Crystal, Symmetry, Case, Method, Remark, Result, observed
BiSbSTe2, R3m, "Cd substituting for Sb, 1 in 7", r2SCAN+D3(BJ), -, substitution energy -0.13 eV, -
B4ReRu, No. 187, "point defect V_B⁰ (site 2 of 2), simulation box of 24 atoms", revTPSS, -, density of states within about 0.4 eV of the Fermi level 0.277 states/eV per atom, -
tantalum hemicarbide, No. 166, "(11-20) slab, thickness t = 4.6 Å", PBEsol, -, work function 3.81 eV, -
GaInO6Sc2, No. 164, "(10-10) slab, thickness t = 11.7 Å", rSCAN, -, electron affinity 3.19 eV, -
C3Hf2N3Ti4, No. 8, -, PET-OMat-S (machine-learned potential), -, bulk modulus 249 GPa, -
Pd2Si2Th, -, "(100)-oriented film, roughly 10 angstroms thick", LDA, -, density of states within about 0.2 eV of the Fermi level 0.698 states/eV per atom, -
metacinnabar (mercury sulfide), -, "(110) slab, thickness t = 12.5 Å", PBEsol, -, computed band gap 0.41 eV, "HgS (F-43m): optical gap = 0.54 eV (film, absorption edge from transmission and reflection)"
InAl2P3, Imm2, "(010) surface, 17.8 Å film", PBE+D3(BJ), doubtful: it includes the strain energy of another functional's geometry, surface energy 1.16 J/m², -
HgTe, F-43m, -, PBEsol+D3, -, volume 33.4 Å³ per atom, volume = 33.70 Å³/atom (diffraction)
C2HfSi, No. 160, "(11-20) slab, thickness t = 8.3 Å", PBE, -, surface energy 1.41 J/m², -
alpha-lead(II) oxide, -, "2D sheet, 2-layer-thick film", rev-vdW-DF2, -, ionization potential 4.52 eV, -
Hf3SSe4Te, -, 2D sheet, r2SCAN, doubtful: it includes the strain energy of another functional's geometry, energy of mixing from Hf3Se5Te and Hf3S5Te as such sheets 0.763 meV/atom, -
M'-yttrium tantalate, -, "(010) slab, thickness t = 5.4 Å", LDA, -, ionization potential 7.80 eV, -
CoAl5, P2/m, "neutral Al vacancy (next to 8 Al and 4 Co), 36-atom cell, Al-rich", PET-OMat-S (machine-learned potential), -, defect formation energy 0.40 eV, -
CdHg2Mg2S2Te3, No. 8, "(010) slab, thickness t = 6.5 Å", r2SCAN, -, ionization potential 5.71 eV, -
titanium aluminide, No. 38, -, rSCAN, doubtful: it includes the strain energy of another functional's geometry, energy of mixing from Ti and Al in the P63/mmc structure -321.2 meV/atom, -